{"formula": "In2Al2STe3", "sg": "P3m1", "case": "biaxially strained by -1% in the (0001) plane", "xc": "PBEsol+D3(BJ)", "effective mass of electrons [m₀]": 0.17}
{"formula": "intermetallic Fe4PtPd", "sg": "F-43m", "case": "tetrahedral spin order", "xc": "AM05", "magnetic moment per atom [μ_B/atom]": 0.00}
{"formula": "intermetallic Mn5Ni7", "sg": "Cmmm", "xc": "MACE-MPA-0 (machine-learned potential)", "G_VRH [GPa]": 73.01, "isotropic Young's modulus in the Voigt–Reuss–Hill (VRH) scheme [GPa]": 179.5, "ν (Hill average)": 0.229, "polycrystalline longitudinal sound velocity [km/s]": 5.028, "transverse elastic wave velocity in the polycrystal [km/s]": 2.979, "Debye temperature derived from elastic moduli [K]": 434.8}
{"formula": "C12H12N2Te2", "sg": "P-1", "xc": "PET-OMAD-S+D3(BJ) (machine-learned potential)", "cell volume per atom [Å³ per atom]": 10.6, "observed": "volume = 11.63 Å³/atom (93 K, diffraction)"}
{"formula": "TaPtSe2Te2", "sg": "P-3m1", "xc": "r2SCAN+rVV10", "electronic density of states near the Fermi level (within about 0.2 eV) [states/eV per atom]": 0.389, "G_VRH [GPa]": 24.72, "isotropic Young's modulus in the Voigt–Reuss–Hill (VRH) scheme [GPa]": 61.40, "elastic stiffness constant C11 [GPa]": 133.1, "elastic stiffness constant C12 [GPa]": 38.30, "elastic stiffness constant C13 [GPa]": 20.08}
{"formula": "W2V2STe7", "sg": "P3m1", "case": "biaxially strained by +1% in the (0001) plane", "xc": "HSE06 hybrid DFT", "calculated electronic band gap [eV]": 0.00}
{"formula": "Au2InAsSe4", "sg": "I-4", "case": "constrained to the Au2GaAsSe4 lattice", "xc": "DFT (PBEsol)", "calculated electronic band gap [eV]": 0.18}
{"formula": "sodium gadolinium ruthenium hydride (NaGdRuH6)", "sg": "F-43m", "xc": "HSE06 hybrid DFT", "maximum local spin moment [Bohr magnetons]": 6.878}